{"formula": "Al3As2Sb", "sg": "P3m1", "xc": "DFT-LDA", "average electron effective mass [m₀]": 0.19}
{"formula": "Mo3CrN4", "sg": "P-6m2", "case": "ordered P3m1 structure with 6% unlike-atom pairs", "xc": "PET-OMat-S (machine-learned potential)", "aggregate shear-wave velocity VS [km/s]": 4.824, "θD from the mean sound velocity [K]": 747.4}
{"formula": "TiWO5", "sg": "Pm", "xc": "DFT (PBE)", "formation enthalpy [eV per atom]": -2.42}
{"formula": "Ru3Si", "sg": "Fm-3m", "xc": "RPBE+SOC", "density of electronic states g(E) within roughly 0.2 eV on either side of the Fermi level [states/eV per atom]": 1.308, "mean Fermi speed [10⁵ m/s]": 2.029, "largest atomic spin magnetic moment [Bohr magnetons]": 1.006}
{"formula": "MoSiC2", "sg": "P3m1", "xc": "RPBE", "remark": "doubtful: it includes the strain energy of another functional's geometry", "formation enthalpy [eV per atom]": 0.19}
{"formula": "NaMgBO3", "sg": "C2/c", "xc": "r2SCAN+rVV10", "theoretical E_gap [eV]": 4.68}
{"formula": "ordered Ge0.75Si0.25", "sg": "R3m", "case": "-1% equibiaxial strain in (10-10)", "xc": "DFT (PBE)", "c-axis lattice parameter [Å]": 19.52, "mass density [g/cc]": 4.508, "mean distance to the closest neighbouring atom [Å]": 2.431, "distance from germanium to the closest atom in its first coordination shell [Å]": 2.413, "longest Ge bond length in the first coordination shell [Å]": 2.478, "strain perpendicular to the (10-10) plane [%]": 0.458}
{"formula": "InSbSe2Te", "case": "two-dimensional structure, with the lattice vectors of BiSbSe2Te", "xc": "DFT (PBEsol)", "theoretical E_gap [eV]": 0.65}
{"formula": "InAl2As3", "sg": "P3m1", "case": "-1% equibiaxial strain in (0001)", "xc": "AM05", "theoretical E_gap [eV]": 0.79}
{"formula": "Ge5S8Se2", "sg": "P-3m1", "xc": "DFT (PBEsol)", "remark": "doubtful: it includes the strain energy of another functional's geometry", "formation enthalpy [eV per atom]": -0.25}
{"formula": "BeCd2MgSe4", "sg": "Pmm2", "xc": "DFT (PBEsol)", "direction-averaged hole mass mh (harmonic mean) [m₀]": 0.286}
{"formula": "CdTaO3", "sg": "Pm-3m", "case": "with the lattice vectors of HgTaO3", "xc": "DFT (PBE)", "frequency of the lowest Γ-point optical mode (negative values denote imaginary frequencies) [cm^-1]": 51.51}
{"formula": "ordered Sn0.5Ge0.25Si0.25O2", "sg": "Pmmm", "xc": "PBE0", "theoretical direct band gap [eV]": 3.692}
{"formula": "ordered Ge0.125Si0.875", "sg": "Amm2", "case": "pressurized to 6 GPa", "xc": "GFN1-xTB (tight binding)", "volume per atom [Å³ per atom]": 21.0}
{"formula": "La2FeCoSi2", "sg": "P-4m2", "case": "-1.5% biaxial strain in (100), no Poisson relaxation", "xc": "DFT (PBE)", "density of electronic states g(E) within roughly 0.2 eV on either side of the Fermi level [states/eV per atom]": 0.505}
{"formula": "NbCo3", "sg": "Pm-3m", "case": "with the lattice vectors of NbZn3", "xc": "DFT (PBEsol)", "θD from the mean sound velocity [K]": 350.8}
{"formula": "cubic Rb2KCrF6", "lab value": "volume 17.14 Å³/atom (diffraction)", "xc": "DFT (PBEsol)", "volume per atom [Å³ per atom]": 16.9}
{"formula": "Hf3Zr2C2N3", "sg": "Cm", "case": "+3% biaxial strain in the (100) plane, other dimensions held", "xc": "DFT (PBE)", "theoretical E_gap [eV]": 0.00}
{"formula": "TlMnO3", "sg": "R3c", "xc": "PET-OMat-S (machine-learned potential)", "volume per atom [Å³ per atom]": 12.3}
{"formula": "TiSiO4", "sg": "Cmmm", "xc": "BLYP", "remark": "without LO-TO splitting", "ω_max(Γ) [cm^-1]": 813}
{"formula": "ordered LiTa0.5Nb0.5O3", "sg": "R-3", "case": "[1-100] axis strained uniaxially by +1.6%", "xc": "DFT (PBE)", "volume per atom [Å³ per atom]": 11.0}
{"formula": "SnSiO4", "sg": "Cc", "xc": "PBE+D3(BJ)", "remark": "doubtful: it includes the strain energy of another functional's geometry", "formation enthalpy [eV per atom]": -2.02}
{"formula": "ZnSiO3", "sg": "Pbcm", "lab value": "ZnSiO3 (phase not stated): formation enthalpy -1232 kJ/mol, or -2.554 eV/atom (298 K)", "xc": "SevenNet-l3i5 (machine-learned potential)", "formation enthalpy [eV per atom]": -2.24}
{"formula": "Ga4Al3N4As3", "sg": "Cm", "xc": "DFT (PBEsol)", "mass density [g/cc]": 5.034, "mean distance to the closest neighbouring atom [Å]": 2.037, "lattice parameter along the a axis [Å]": 11.52, "b-axis lattice constant [Å]": 3.498, "c-axis lattice parameter [Å]": 10.53, "interaxial angle β in the conventional cell [degrees]": 94.89}
{"formula": "Ga6SbBi5", "sg": "Cm", "case": "[010] axis strained uniaxially by -4.5%", "xc": "PET-MAD-S 1.6 (machine-learned potential)", "volume per atom [Å³ per atom]": 30.9}
{"formula": "CdTe", "lab value": "electron mass 0.098 m_e (polaron mass, cyclotron resonance)", "xc": "r2SCAN meta-GGA", "average electron effective mass [m₀]": 0.09}
{"formula": "CsCl-type RuAl", "case": "pressurized to 3 GPa", "lab value": "RuAl (Pm-3m) at ambient pressure: melting point 2050 °C", "xc": "r2SCAN meta-GGA", "density of electronic states g(E) within roughly 0.2 eV on either side of the Fermi level [states/eV per atom]": 0.743, "mean Fermi speed [10⁵ m/s]": 5.904, "melting temperature [K]": 2769}
{"formula": "Cs3CoBr5", "sg": "I4/mcm", "case": "+2% equibiaxial strain in (001)", "xc": "DFT (PBE)", "strain perpendicular to the (001) plane [%]": -1.928}
{"formula": "W4Mo3", "sg": "Fmm2", "case": "-2% uniaxial strain along [010]", "xc": "DFT (PBEsol)", "lattice parameter along the a axis [Å]": 3.160, "b-axis lattice constant [Å]": 4.359, "c-axis lattice parameter [Å]": 31.41, "mass density [g/cc]": 15.71, "mean distance to the closest neighbouring atom [Å]": 2.692, "distance from tungsten to the closest atom in its first coordination shell [Å]": 2.692}
{"formula": "SnSi", "sg": "Pmma", "case": "-2% biaxial strain in the (010) plane", "xc": "DFT (PBEsol)", "longest Si bond length in the first coordination shell [Å]": 2.568, "strain perpendicular to the (010) plane [%]": 2.084}
{"formula": "ordered Hg0.25Zn0.75O", "sg": "P3m1", "xc": "SevenNet-0 (machine-learned potential)", "formation enthalpy [eV per atom]": -1.12}
{"formula": "InCoF4", "sg": "P-43m", "xc": "HSE06 hybrid DFT", "largest atomic spin magnetic moment [Bohr magnetons]": 2.660}